First-principles data

At the DFT-LDA level, Mg/V co-doped rocksalt AlN with 4.17% Mg and 2.08% V on the cation sites (fully relaxed, single Al₄₅Mg₂VN₄₈ SQS) (remark: not checked against measurements) shows a lattice constant a of 4.024 Å.
According to DFT (r2SCAN), testibiopalladite (PdSbTe) has a lattice constant a of 6.611 Å. Experimentally, it has a = 6.536 Å (diffraction).